Computed values

Compound & Space group & System & Theory & Result & expt. \\
\hline
chalcopyrite BeSnAs2 & I-42d & - & an optimally tuned hybrid (PBE-based, with a spin-orbit correction) & calculated lowest direct band gap minus fundamental band gap from the optimally tuned hybrid 0.22 eV & - \\
AlRb$_2$F$_5$ & P4/mmm, #123 & - & rev-vdW-DF2 & E$_{form}$ -3.4 eV atom⁻¹ & - \\
V5GaC2 & Immm & - & DFT-r2SCAN & cell volume per atom 11 Å^3/atom & - \\
CuCa$_2$Si & R3m, #160 & - & DFT-r2SCAN & cell volume per atom 27 Å^3/atom & - \\
chalcopyrite GaAgS$_2$ & - & - & HSE06, on the structure from r2SCAN & high-frequency dielectric constant (HSE06) 5.73 & electronic permittivity 5.7 (optical reflectivity) \\
Co$_3$C$_2$O$_{10}$Se$_2$ & C2/m, #12 & - & r2SCAN+U & net magnetic moment μ 0.0 μ_B/atom & - \\
CdBiO$_3$ & R3, #146 & - & DFT-r2SCAN & a-axis lattice thermal conductivity at 300 K (r2SCAN, phonon BTE) 3.08 W m⁻¹ K⁻¹; BTE-calculated b-direction phonon thermal conductivity κ$_{ph}$ at 300 K in r2SCAN 3.08 W m⁻¹ K⁻¹; c-axis lattice thermal conductivity at 300 K from the Boltzmann transport equation with r2SCAN 2.27 W m⁻¹ K⁻¹; r2SCAN BTE mean free path Λ$_{50}$ at 50% thermal conductivity accumulation at 300 K 42.9 nm; direction-averaged phonon thermal conductivity of the isotopically pure crystal at 300 K from the Boltzmann transport equation with r2SCAN 2.81 W m⁻¹ K⁻¹; proportion of heat-carrying phonon scattering due to four-phonon interactions in an r2SCAN BTE calculation at 300 K 8.0 % & - \\
Sn$_6$PdBa$_2$ & Amm2, #38 & spin-orbit: if heavy & the bands' velocities (r2SCAN, with PBEsol's spin-orbit correction) & plasma frequency (r2SCAN, with any SOC correction) 3.99 eV & - \\